Calculated properties

formula  symmetry  case  experimental value  functional  mean atomic volume [Å³/atom]
aluminium antimonide  F$\bar{4}$3m, cubic  at 3 GPa  AlSb (F-43m) at ambient pressure: volume 28.86 Å³/atom (diffraction)  PET-OMAD-S (machine-learned potential)  27.6
HfNSc$_{2}$  Immm, orthorhombic  -  -  DFT-r2SCAN  18.1
ordered Hf$_{0.25}$Zr$_{0.5}$Ti$_{0.25}$O$_{2}$  P$\bar{4}$2m, tetragonal  +0.5% biaxial strain in the (100) plane  -  PET-OMat-S (machine-learned potential)  11.1
Al$_{3}$Mo$_{4}$  P6/mmm, hexagonal  -  -  DFT (LDA)  14.4
Cl$_{2}$Cs$_{2}$I$_{2}$Sn  I4/mmm, tetragonal  -0.8% biaxial strain in the (100) plane  -  PET-OMAD-S+D3(BJ) (machine-learned potential)  38.2
AgMg$_{2}$Pt  P4/mmm, tetragonal  -  -  PET-OMAD-S (machine-learned potential)  16.5
CdF$_{4}$Rb$_{2}$  I4/mmm, tetragonal  -  -  DFT-r2SCAN  19.3
ordered Rb$_{0.5}$Li$_{0.5}$Cl  P4/nmm, tetragonal  -  -  PET-OMat-S (machine-learned potential)  27.1
In3Ga5P2As6  R3m  at 3 GPa  -  r2SCAN+D4  23.0
C$_{5}$NbSi$_{3}$Ta  P3m1, trigonal  at 4.5 GPa  -  DFT-HSE06  11.6
CsLaO$_{6}$Ti$_{2}$  C2/m, monoclinic  -  -  SevenNet-0 (machine-learned potential)  17.8
ordered CdGe$_{0.5}$Si$_{0.5}$As$_{2}$  I$\bar{4}$, tetragonal  -  -  DFT-PBEsol  24.3
In$_{6}$O$_{12}$W  R$\bar{3}$, rhombohedral  -  volume 12.19 Å³/atom (diffraction)  HSEsol  12.0
scheelite-type calcium tungsten oxide  -  -  volume 13.02 Å³/atom (298 K, diffraction)  PET-OMat-S (machine-learned potential)  13.6
AlLu$_{2}$Pt  Amm2, orthorhombic  -  -  DFT-PBEsol  21.5
BrCd$_{2}$ClCs$_{2}$F$_{4}$  I4mm, tetragonal  -  -  DFT-PBEsol  25.3